BiCa4Se2I (I4/mmm) | DFT (PBEsol) | Hill-averaged shear modulus G_H: 25.33 GPa | Hill-averaged Young's modulus: 62.68 GPa | elastic constant C11: 96.22 GPa | elastic constant C12: 13.92 GPa | elastic constant C13: 13.68 GPa
Ga2Pd2ScBa (P-3m1) | hybrid DFT (HSE06) | V/N: 22.3 Å³ per atom
dinickel silicide (Fm-3m), on the lattice of Ir2Si | hybrid DFT (HSE06) | DOS near E_F (about ±0.2 eV): 0.583 states/eV per atom | maximum local spin moment: 0.000 μB
CdMg2Te3 (Cc) | PBEsol+D3 (remark: doubtful: it includes the strain energy of another functional's geometry) | heat of formation: -0.63 eV per atom
Bi2Ti2ZrSc (I4mm) | PBEsol+DMFT | largest lasting magnetic moment of any d shell in the paramagnetic regime: 0.427 μB | largest instantaneous d-shell magnetic moment: 1.717 μB | mass enhancement m*/m: 1.333
CaAu3SnGe (P-6m2) | mBEEF (remark: doubtful: it includes the strain energy of another functional's geometry) | heat of formation: -0.38 eV per atom
Mo3NbTaTi (Cmm2) | DFT (PBEsol) | calculated bandgap: 0.00 eV
corundum-type indium sulphide | DFT (PBEsol) (remark: without LO-TO splitting) | maximum zone-center phonon frequency (no LO-TO splitting): 334 cm^-1 [measured: In2S3 (beta, I41/amd): highest zone-centre phonon 368 cm⁻¹ (300 K, Raman)]
NiTaSi (F-43m) | MACE-MPA-0 (machine-learned potential) | heat of formation: -0.36 eV per atom
Bi2In3ScO4 (Amm2) | DFT (r2SCAN) | DOS near E_F (about ±0.4 eV): 0.232 states/eV per atom | highest Γ-point phonon frequency of the simulation cell: 649.3 cm^-1
Mg3NiO4 (Pm-3m), -1.5% uniaxial strain along [110] | DFT-LDA | maximum local spin moment: 1.081 μB
In2SbGaAlAs5 (Cm), +1.5% uniaxial strain along [001] | DFT (r2SCAN) | cell parameter a: 21.04 Å | lattice parameter b: 4.155 Å | lattice constant c: 6.266 Å | density ρ: 5.080 g cm⁻³ | avg. NN distance r_NN: 2.519 Å | shortest Al–neighbor distance in the first coordination shell: 2.441 Å
LiSrAs (P63/mmc) | optB88-vdW | heat of formation: -1.12 eV per atom
Zr4Ge2CN (P-3m1) | DFT (r2SCAN) | V/N: 16.2 Å³ per atom
InSc3N4 (C2/m) | hybrid DFT (HSE06) | calculated direct band gap: 2.429 eV
Fe4CoNi (P2/m) | DFT (PBEsol) | density ρ: 8.518 g cm⁻³ | avg. NN distance r_NN: 2.429 Å | average distance from Co to its 8 nearest neighbors: 2.435 Å | average distance from Ni to its 8 nearest neighbors: 2.435 Å
RhLuF6 (R-3) | r²SCAN+SOC (remark: doubtful) | direction-averaged hole mass m_h (harmonic mean): 5.444 m₀
Hf2W3 (R-3m) | PET-OMAD-S (machine-learned potential) | Hill-averaged shear modulus G_H: 52.33 GPa | Hill-averaged Young's modulus: 143.9 GPa | elastic constant C11: 257.2 GPa | elastic constant C12: 159.9 GPa | elastic constant C13: 148.8 GPa | elastic constant C33: 291.5 GPa
GeSi5 (P3m1), -0.75% biaxial strain in the (0001) plane | PET-OMAD-S (machine-learned potential) | E_strained − E_unstrained: 1.350 meV atom⁻¹ | avg. in-plane stress (+ = tension): -1.428 GPa
PbSrNa2Cl6 (R3) | hybrid DFT (HSE06) | calculated direct band gap: 5.354 eV
BaSb (P-62m) | DFT (PBEsol) | minimum optical phonon frequency ω_min at the Γ point (imaginary modes negative): 52.30 cm^-1 | average lattice thermal conductivity at 300 K: 1.656 W m-1 K-1 | phonon thermal conductivity perpendicular to the c-axis at 300 K: 1.700 W m-1 K-1 | c-axis κ_lat at 300 K: 1.566 W m-1 K-1 | isotropic average of the lattice thermal conductivity tensor at 300 K in the absence of isotopic disorder: 1.659 W m-1 K-1
InCoFeTi (F-43m) | DFT-LDA | bulk modulus B: 207 GPa
Cu4LaSrSi4 (Cmmm) | PET-OMAD-S (machine-learned potential) | V/N: 16.6 Å³ per atom
Au2RbPSe4 (I222) | hybrid DFT (HSE06) (remark: without LO-TO splitting) | maximum zone-center phonon frequency (no LO-TO splitting): 439 cm^-1